First-principles data

vdW-DF2 predicts that KCl (potassium chloride) (remark: without LO-TO splitting) has a top zone-centre optical mode of 147 cm⁻¹. In the lab, it shows a highest zone-centre phonon of 145.4 cm⁻¹.
B3LYP gives 1T-ZrS2 (space group P-3m1) (remark: it relaxed far from the starting structure; without LO-TO splitting) a top zone-centre optical mode of 333 cm⁻¹. When it is measured, the highest zone-centre phonon is 332.7 cm⁻¹ (1T trigonal (phase I), powder, Raman scattering).
vdW-DF3-opt2 predicts that ZnSe (zinc selenide) (remark: without LO-TO splitting) has a top zone-centre optical mode of 202 cm⁻¹. Measurements on it find a highest zone-centre phonon of 205 cm⁻¹ (zinc blende, powder, 300 K, Raman scattering).
rVV10 predicts that ilmenite-type TiCoO₃ (remark: without LO-TO splitting) has a top zone-centre optical mode of 636 cm⁻¹. Measurements on it find a highest zone-centre phonon of 693 cm⁻¹ (ilmenite, single crystal, 300 K, polarized Raman scattering).
BLYP gives YVO4 (space group I41/amd) (remark: without LO-TO splitting) a top zone-centre optical mode of 858 cm⁻¹. When it is measured, the highest zone-centre phonon is 891 cm⁻¹ (powder, FT-Raman).
r2SCAN+D3 gives chalcopyrite GaCuS₂ (space group #122) (remark: without LO-TO splitting) a top zone-centre optical mode of 369 cm⁻¹. Measurements on it find a highest zone-centre phonon of 372 cm⁻¹ (chalcopyrite, Raman spectroscopy).
BLYP gives SiP₂O₇ (space group #205) (remark: without LO-TO splitting) a top zone-centre optical mode of 1288 cm⁻¹. As measured, it has a highest zone-centre phonon of 1234 cm⁻¹ (cubic, polycrystal, Ag mode, Raman spectroscopy).
HSE gives ErPO₄ (space group #141) (remark: without LO-TO splitting) a top zone-centre optical mode of 1080 cm⁻¹. As measured, it has a highest zone-centre phonon of 1060 cm⁻¹ (single crystal, 295 K, polarised Raman scattering).
vdW-DF3-opt2 gives magnetite (Fe₃O₄) (remark: without LO-TO splitting) a top zone-centre optical mode of 616 cm⁻¹. In the lab, it shows a highest zone-centre phonon of 670 cm⁻¹ (cubic spinel (above Verwey transition), single crystal, 150 K, polarized Raman scattering).
LDA predicts that ZnCo2O4 (space group Fd-3m) (remark: without LO-TO splitting) has a top zone-centre optical mode of 720 cm⁻¹. Experimentally, ZnCo2O4 (spinel, Fd-3m) has a highest zone-centre phonon of 686.31 cm⁻¹ (A1g, Raman-active modes only, cation-disordered electrodeposited film).
BLYP predicts that EuPd₂Si₂ (europium palladium silicide) (space group #139) (remark: without LO-TO splitting) has a top zone-centre optical mode of 297 cm⁻¹. Experiment gives it a highest zone-centre phonon of 339 cm⁻¹ (tetragonal ThCr2Si2-type, single crystal, 300 K, Raman scattering).
LDA predicts that tetragonal YPO₄ (remark: without LO-TO splitting) has a top zone-centre optical mode of 1062 cm⁻¹. In experiments on it, the highest zone-centre phonon is 1058 cm⁻¹ (Raman).